Simulation summary

Experiment gives undoped LaO4V (monoclinic monazite, P21/c) a band gap of 3.5 eV (powder). With HSE06, we obtain for a N<sub>O</sub> center in tetragonal LaO<sub>4</sub>V (with 12.5% nitrogen) (remark: doubtful) a theoretical maximum gap around the Fermi energy of 2.026 eV.

With SevenNet-0 (machine-learned potential), we obtain for a Si<sub>Al</sub> center (site 4 of 5) in ordered W<sub>0.5</sub>Mo<sub>0.5</sub>Al<sub>5</sub> in P312 (on 1 of 40 sublattice sites) a ΔE<sub>sub</sub> of 0.0 eV.

With PBE, we obtain for the (11-20) intermetallic TiCu surface in P-6m2 (5.4 Å slab) a density of states within about 0.2 eV of the Fermi energy of 1.350 states/eV per atom.

Calculations on a 2D sheet of HfS<sub>2</sub>Se<sub>2</sub>Sn in P2/m (2 monolayers) with PBE+D3(BJ) yield a mean nearest-neighbour (NN) spacing of 2.609 angstrom, a vertical distance between the top and bottom atoms of 9.214 angstrom and an average spacing between neighboring layers of 5.978 angstrom.